Task: estimate the r2SCAN+rVV10 result for the (041) surface of NbSe5 (space group Cmcm).
Answer: surface energy per unit area 0.26 J/m^2

Task: estimate the band alignment in G0W0 (on r2SCAN's bands) result for the (0 1 0) Hg1 Mg2 Te3 surface (space group No. 9).
Answer: G0W0 ionization potential 6.74 eV and G0W0 electron affinity 4.21 eV

Q: What does RPBE give for the (1 1 1) cubic Pt3Al surface (remark: on (111), C next to Pt, O to Al and Pt)?
A: The DFT-RPBE CO2 dissociation barrier starting from the gas-phase molecule is 0.96 eV, the dissociative chemisorption energy of CO2 with fragments on neighbouring sites at the RPBE level is 0.51 eV and the RPBE transition-state energy for CO2 dissociation is 0.96 eV.

Task: estimate the r2SCAN meta-GGA result for neutral V(Se) in K3 Se3 Sn1 (space group No. 14) (Se-rich).
Answer: defect formation enthalpy ΔH_f 1.79 eV

Task: estimate the r2SCAN meta-GGA result for Cd1 Mg1 O4 Zn2 (space group No. 6).
Answer: compression modulus 129 GPa

Task: estimate the r2SCAN meta-GGA result for the (011) surface of Dy3Cu4Sn4 (space group Immm).
Answer: adsorption energy of the undissociated CH4 molecule with the r²SCAN meta-GGA -0.31 eV

Q: What does r2SCAN+U give for CoTe2O5 (space group Pbcn)?
A: The calculated band gap E_g is 2.53 eV.

Task: estimate the r2SCAN meta-GGA result for the (001) surface of Na3GdI6 (space group C2) (remark: may be polar).
Answer: surface energy per unit area 0.25 J/m^2

Q: What does RPBE give for the (21-30) Mo3 Rb1 Te3 surface (space group No. 176) (remark: perhaps lowered by a distortion)?
A: The surface energy per unit area is 0.11 J/m^2.

Q: What does r2SCAN meta-GGA give for β-Ta (space group No. 136)?
A: The net magnetic moment μ is 0.00 Bohr magnetons per atom.

Q: What does r2SCAN meta-GGA give for the (01-12) Pd1 Tc2 Ti3 surface (space group No. 164)?
A: The vacuum work function is 4.53 eV.

Q: What does r2SCAN+rVV10 give for Hg1 Se2 Y3 (space group No. 71)?
A: The V/N is 25.1 Å³ per atom.

Task: estimate the r2SCAN meta-GGA result for Ca16 O32 Pd1 Si7 (space group No. 8).
Answer: heat of formation -3.13 eV per atom

Task: estimate the r2SCAN+rVV10 result for the (4 1 1) Sb3 Sc4 surface (space group No. 220).
Answer: surface energy per unit area 1.17 J/m^2

Q: What does r2SCAN+rVV10 give for orthorhombic GeSe?
A: The V/N is 23.6 Å³ per atom.
When it is measured, the volume is 22.57 Å³/atom (diffraction).

Q: What does r2SCAN meta-GGA give for Be1 F1 P1 Sr1 (space group No. 129)?
A: The V/N is 16.3 Å³ per atom.